Q: What does DFT-r2SCAN give for hexagonal SnAuAg6 (P-6m2, no. 187)?
A: The g(EF) is 0.25 per eV per atom.

Q: What does DFT-r2SCAN give for orthorhombic SrP8N14 (Cmcm, no. 63)?
A: The E(VB) − E(VB−1) is 0.00 eV.

Q: What does r2SCAN+U give for orthorhombic MoAmRa2O6 (Fmmm, no. 69)?
A: The calculated electronic band gap Eg with SOC included is 0.00 eV.

Q: What does DFT-r2SCAN give for TaNbAu2 (Cmm2)?
A: The enthalpy of formation is -0.12 eV atom⁻¹.

Task: estimate the DFT-r2SCAN result for tetragonal GaRh2CaSi (P4/nmm, no. 129).
Answer: real part of the dielectric function at 633 nm -7.3 and imaginary part of the dielectric constant at a wavelength of 633 nm 15

Task: estimate the DFT-HSE06 result for tetragonal Cu2LuLa3O8 (P4mm, no. 99).
Answer: calculated smallest valence-to-conduction band separation at the same k-point 2.53 eV

Q: What does r2SCAN+rVV10 give for triclinic C6H14ClGdN10O7 (P-1, no. 2)?
A: The atomic volume is 9.8 Å³ per atom.
Measurements on it find a volume of 10.39 Å³/atom (291 K, diffraction).

Task: estimate the DFT-r2SCAN result for orthorhombic Sn2RhLa5 (Pbam, no. 55).
Answer: plasma energy 1.83 eV, rms electron group velocity at EF 2.22 ×10⁵ m/s, bulk resistivity × electron mean free path 35.0 ×10⁻¹⁶ Ω m², lowest plasma frequency ωp 1.45 eV, ħω_p (max) 2.09 eV and resistivity–mean free path product along the best axis 28.4 ×10⁻¹⁶ Ω m²

Task: estimate the DFT-r2SCAN result for HfZrBiAs (P63mc).
Answer: resistivity–mean free path product along the worst axis 51.8 ×10⁻¹⁶ Ω m²

Q: What does DFT-r2SCAN give for monoclinic Au8La2Ca (C2/m, no. 12)?
A: The distance between nearest gold atoms is 2.63 Å, the shortest Ca–Au bond length is 3.07 Å and the shortest La–Au bond length is 3.08 Å.

Q: What does r2SCAN+rVV10 give for orthorhombic MgAgNaBr4 (Imma, no. 74)?
A: The distance to the convex hull is 43 meV/atom, the cohesive energy Ec is 3.05 eV atom⁻¹ and the crystallographic density Dx is 4.11 g/cm³.

Task: estimate the DFT-r2SCAN result for rhombohedral Al3Au4Hf (R-3m, no. 166).
Answer: plasma energy 4.99 eV, rms electron group velocity at EF 7.65 ×10⁵ m/s, bulk resistivity × electron mean free path 17.1 ×10⁻¹⁶ Ω m², lowest plasma frequency ωp 4.49 eV, ħω_p (max) 5.22 eV and resistivity–mean free path product along the best axis 16.3 ×10⁻¹⁶ Ω m²

Task: estimate the DFT-r2SCAN result for trigonal FeWP8 (P-31c, no. 163).
Answer: 5d orbital population per W atom (occupied states) 5.4, barycentre of the filled part of the W 5d band referenced to the Fermi energy -2.54 eV, 3d orbital population per Fe atom (occupied states) 7.1, barycentre of the filled part of the Fe 3d band referenced to the Fermi energy -1.75 eV, 3p orbital population per P atom (occupied states) 3.4 and barycentre of the filled part of the P 3p band referenced to the Fermi energy -4.75 eV

Task: estimate the r2SCAN + SOC result for tetragonal Ga8Co4Sc (I4/mmm, no. 139).
Answer: orbital moment per Co atom (M ∥ c) 0.047 Bohr magnetons and orbital contribution to the Co magnetic moment with spins oriented along the a axis 0.046 Bohr magnetons

Q: What does r2SCAN+rVV10 give for tetragonal RhRuBa2Si2 (P-4m2, no. 115)?
A: The magnetic moment at the Ba site is 0.07 Bohr magnetons.

Q: What does DFT-r2SCAN give for monoclinic Pd8Ge2Si (C2/m, no. 12)?
A: The resistivity–mean free path product along the worst axis is 21.5 ×10⁻¹⁶ Ω m².

Q: What does DFT-r2SCAN give for orthorhombic AgPd2Sr2 (Immm, no. 71)?
A: The real part of the dielectric function at 633 nm is -0.93 and the imaginary part of the dielectric constant at a wavelength of 633 nm is 9.7.

Q: What does r2SCAN+rVV10 give for monoclinic Ba6SbS2Cl3 (C2/m, no. 12)?
A: The Ba 5d PDOS at EF (states/eV/Ba atom) is 0.62, the Sb 5s PDOS at EF (states/eV/Sb atom) is 0.001, the Sb 5p PDOS at EF (states/eV/Sb atom) is 0.061, the S 3p PDOS at EF (states/eV/S atom) is 0.025 and the Cl 3p PDOS at EF (states/eV/Cl atom) is 0.026.

Q: What does DFT-r2SCAN give for monoclinic CuRhS2O8 (C2/m, no. 12)?
A: The mean atoms-in-molecules (AIM) charge on Cu is 1.08 e, the mean atoms-in-molecules (AIM) charge on Rh is 1.43 e, the mean atoms-in-molecules (AIM) charge on S is 4.04 e and the mean atoms-in-molecules (AIM) charge on O is -1.32 e.

Q: What does DFT-r2SCAN give for hexagonal Cu6Hf2Mg (P6/mmm, no. 191)?
A: The distance between nearest copper atoms is 2.42 Å, the shortest Mg–Cu bond length is 2.82 Å and the shortest Hf–Cu bond length is 2.83 Å.

Q: What does r2SCAN+U give for monoclinic Co2ZnSrF8 (P2/m, no. 10)?
A: The enthalpy of formation is -2.82 eV atom⁻¹.

Q: What does DFT-r2SCAN give for tetragonal Fe2Cu10Sb4S13 (I-42m, no. 121)?
A: The total magnetic moment per atom is 0.00 Bohr magnetons per atom.

Task: estimate the DFT-r2SCAN result for orthorhombic PdNiZr4 (Cmmm, no. 65).
Answer: EFG Vzz (Ni) -1.92 ×10²¹ V/m², EFG asymmetry (Ni) 0.06, magnitude of the Ni quadrupole coupling constant 7.53 MHz, highest zero-field quadrupole resonance frequency of the Ni nuclei 3.77 MHz, EFG Vzz (Pd) -5.12 ×10²¹ V/m² and EFG asymmetry (Pd) 0.02

Q: What does DFT-r2SCAN give for orthorhombic AuRh2Mg3 (Cmmm, no. 65)?
A: The B0 is 118 GPa.

Task: estimate the r2SCAN+rVV10 shifted to the HSE06 gap result for monoclinic HoTl3I6 (C2, no. 5) (remark: 4f levels left out).
Answer: direct absorption onset at α = 1 μm⁻¹ 3.76 eV, calculated absorption onset energy minus bandgap 0.51 eV, direct absorption onset at α = 10 μm⁻¹ 3.88 eV, direct absorption coefficient at 589 nm 0.00 per μm and theoretical maximum power conversion efficiency of a 0.5 μm thick solar cell from direct absorption 0.6 %

Task: estimate the r2SCAN+U+rVV10 result for tetragonal CoRbBr4 (I4_1/amd, no. 141).
Answer: enthalpy of formation -0.87 eV atom⁻¹

Task: estimate the r2SCAN shifted to the HSE06 gap result for KAlGe2O6 (C2/c).
Answer: static refractive index n(0) 1.60, optical permittivity ε_opt 2.57, n at 589 nm 1.62, long-wavelength refractive-index anisotropy 0.023, optical birefringence at 589 nm 0.023 and Abbe number (νd) 56

Q: What does DFT-r2SCAN give for tetragonal InLa5Te8 (I-4, no. 82)?
A: The Eg (r2SCAN, no SOC) is 0.89 eV.

Task: estimate the r2SCAN+rVV10 result for RaCaCl4 (P2/c).
Answer: distance to the convex hull 33 meV/atom, cohesive energy Ec 4.38 eV atom⁻¹, crystallographic density Dx 3.61 g/cm³ and formation energy E_f calculated with spin–orbit coupling (SOC) -2.855 eV atom⁻¹

Task: estimate the DFT-r2SCAN result for TaFeRuAl (F-43m).
Answer: linear pressure coefficient of Eg -5.9 meV/GPa, calculated band gap volume deformation potential 1.46 eV, calculated derivative of the smallest direct gap with respect to ln V -0.94 eV and modulus of hydrostatic compression 247 GPa

Task: estimate the DFT-r2SCAN result for YCu2Zn3 (P6/mmm).
Answer: width of the hyperbolic frequency range 0.00 eV and average imaginary part of the interband relative permittivity (800–2500 nm) 36

Task: estimate the DFT-r2SCAN result for orthorhombic IrRhBa2N2 (Pmmm, no. 47) (remark: metallic, and in good metals electrons carry most of the heat).
Answer: B/G 2.32, speed of longitudinal sound waves 4.56 km s⁻¹, S-wave velocity VS 2.38 km s⁻¹, Debye-averaged speed of sound 2.67 km s⁻¹, Debye temp. 289 K and amorphous limit of the lattice thermal conductivity 0.69 W/(m K)